We ran PBEsol on AlB2-type hafnium diboride [P6/mmm, No. 191] and found that its cell volume per atom is 9.7 Å³ per atom. When it is measured, the volume is 9.90 Å³/atom (diffraction). When Sc3Ti3Rh4In6 [Amm2] (on the lattice of Hf3Sc3Rh4In6) is calculated with PBEsol, the density of electronic states g(E) within roughly 0.4 eV on either side of the Fermi level is 0.672 states/eV per atom. When NaCaAs [F-43m] is calculated with PBEsol, the cell volume per atom is 27.1 Å³ per atom. We ran PBEsol on Au₄CoRu₄ [I4/mmm, No. 139] (-1.2% (100) biaxial strain) and found that its c-axis length is 3.760 angstrom, its density ρ is 15.82 g cm⁻³, its ⟨d_NN⟩ is 2.630 angstrom, its minimum distance from Co to its nearest neighbors is 2.704 angstrom, its longest Co–neighbour distance in the first coordination sphere is 2.966 angstrom and its (100) out-of-plane strain is 1.427 %. We ran SCAN+rVV10 on tin dioxide (SnO₂) [I4/m, No. 87] (under +3.38% shear between [100] and [001]) and found that its calculated lowest direct band-gap energy E_dir is 2.639 eV. Measurements on SnO2 (P42/mnm) find a band gap of 3.5 eV (n-type electrode). When Ni₂Ir₅Si₂Ge₂ [P3m1, No. 156] is calculated with r2SCAN, the cell volume per atom is 14.0 Å³ per atom. When Ti2CoNiSi2 [R3m] (+2% biaxial strain in the (0001) plane) is calculated with r2SCAN, the (0001) out-of-plane strain is -2.179 %. We ran r2SCAN on ordered Ba₀.₅Sr₀.₅PO₃ [Cm, No. 8] and found that its density ρ is 4.082 g cm⁻³, its ⟨d_NN⟩ is 1.760 angstrom, its length of lattice vector a is 10.13 angstrom, its cell length b is 5.275 angstrom, its c-axis length is 6.759 angstrom and its β angle of the conventional unit cell is 120.4 °. We ran OFR2 on Zn₂RuTi₃ [P4/mmm, No. 123] (under uniaxial strain of +3% in the [001] direction) and found that its density of electronic states g(E) within roughly 0.2 eV on either side of the Fermi level is 0.482 states/eV per atom. When ScInPbCl6 [P312] is calculated with r2SCAN, the cell volume per atom is 31.8 Å³ per atom. When AlRb₃F₆ [I4/mmm, No. 139] (cell parameters taken from Cs₃AlF₆) is calculated with GW (G0W0@HSE06), the calculated lowest direct band-gap energy E_dir is 9.268 eV. When Fe₂CoSi [Fm3̄m, No. 225] is calculated with PET-OMat-S (machine-learned potential), the E_f is -0.23 eV/atom. We ran PBEsol on TaO2 [I41/a] (+1.5% shear strain between [110] and [001]) and found that its minimum optical phonon frequency ω_min at the Γ point (imaginary modes negative) is 47.35 cm⁻¹. We ran OFR2 on LiCa2RuO6 [I4/m] and found that its calculated bandgap energy is 0.00 eV. We ran optB88-vdW on SnZnCdO₄ [Pmma, No. 51] (under uniaxial strain of -1% in the [001] direction) and found that its effective mass of electrons is 0.16 mₑ. We ran r2SCAN on NiMnPd₆S₈ [P2/m, No. 10] (under uniaxial strain of -0.5% in the [100] direction) and found that its length of lattice vector a is 6.354 angstrom, its cell length b is 6.617 angstrom, its c-axis length is 6.542 angstrom, its density ρ is 6.095 g cm⁻³, its ⟨d_NN⟩ is 2.306 angstrom and its minimum distance from Ni to its nearest neighbors is 2.204 angstrom. We ran HSEsol on Pd2AgSn [P4/mmm] (on the lattice of Pd2CuSn) and found that its density of electronic states g(E) within roughly 0.2 eV on either side of the Fermi level is 0.347 states/eV per atom, its average Fermi velocity is 7.751 10⁵ m/s, its polycrystalline shear modulus in the Voigt-Reuss-Hill approximation is 66.24 GPa, its Young's modulus (Voigt–Reuss–Hill average) is 181.8 GPa, its stiffness matrix element C11 is 293.3 GPa and its stiffness matrix element C12 is 198.7 GPa. When BaRu3Cu2 [P6/mmm] is calculated with HSEsol, the cell volume per atom is 16.6 Å³ per atom. When V₅Hf₄ [I4/mmm, No. 139] is calculated with r2SCAN, the density of electronic states g(E) within roughly 0.2 eV on either side of the Fermi level is 1.101 states/eV per atom, the spin polarisation near the Fermi level is -34.95 % and the largest single-site spin moment (m_max) is 2.008 μB. We ran PBEsol on Mg3Zn5S8 [R3m] and found that its E_f is -1.02 eV/atom. We ran PBEsol on Nb₂Hf₃C₃N₂ [I4/mmm, No. 139] and found that its minimum optical phonon frequency ω_min at the Γ point (imaginary modes negative) is 98.17 cm⁻¹. When Cd₃Ag₂Au₄ [C2/m, No. 12] (-2.4% (010) biaxial strain) is calculated with HLE17, the density of electronic states g(E) within roughly 0.2 eV on either side of the Fermi level is 0.290 states/eV per atom. We ran r2SCAN on Cd2SeTe [P3m1] and found that its cell volume per atom is 32.0 Å³ per atom. We ran r²SCAN+D3(BJ) on Ti₄O₄TeS₃ [I4mm, No. 107] (cell parameters taken from Zr₄O₄TeS₃) (remark: doubtful) and found that its effective mass of electrons is 1.82 mₑ.